First-principles data

With PET-OMAD-S+D3(BJ) (machine-learned potential), we obtain for SrGaGeH [P3m1] (+0.5% biaxial strain in the (0001) plane) a volume of 18 Å³/atom.
With DFT (PBEsol), we obtain for half-Heusler YNiBi [F-43m] a volume of 22 Å³/atom.
With DFT (PBEsol), we obtain for AlBP2 [No. 115] a volume of 16 Å³/atom.
When BaSe (Fm-3m) is measured, the volume is 35.94 Å³/atom (diffraction). Calculations on rock-salt BaSe [No. 225] with SCAN yield a volume of 37 Å³/atom.
As measured, KO3Br (R3m) has a volume of 16.95 Å³/atom (diffraction). Calculations on KO3Br [No. 160] with MACE-MPA-0+D3(BJ) (machine-learned potential) yield a volume of 18 Å³/atom.
Calculations on Ga2CuIr [No. 123] with r2SCAN meta-GGA yield a volume of 14 Å³/atom.
Measurements on Ti3Sb (Pm-3n) find a volume of 17.76 Å³/atom (diffraction). Calculations on Ti3Sb [No. 223] with DFT (PBE) yield a volume of 18 Å³/atom.
In experiments on Nb (Im-3m) at ambient pressure, the volume is 17.98 Å³/atom (diffraction). Calculations on Nb [Im-3m] (at 1.5 GPa) with EAM (force field) yield a volume of 18 Å³/atom.
Experiment gives ZrAs (P63/mmc) a volume of 20.16 Å³/atom (diffraction). With PET-OMat-S (machine-learned potential), we obtain for TiP-type ZrAs a volume of 21 Å³/atom.
When NbC (Fm-3m) at ambient pressure is measured, the volume is 11.16 Å³/atom (diffraction). With DFT (PBE), we obtain for rock-salt NbC [No. 225] (pressure: 10 GPa) a volume of 11 Å³/atom.
In experiments on ScH2 (Fm-3m), the volume is 9.12 Å³/atom (diffraction). Calculations on fluorite-type ScH2 [Fm-3m] with PET-OMAD-S (machine-learned potential) yield a volume of 9 Å³/atom.
In experiments on unstrained Li3Sb (Fm-3m), the volume is 17.75 Å³/atom (diffraction). Calculations on β-Li3Sb (uniaxially strained by +0.5% along [111]) with DFT-LDA yield a volume of 16 Å³/atom.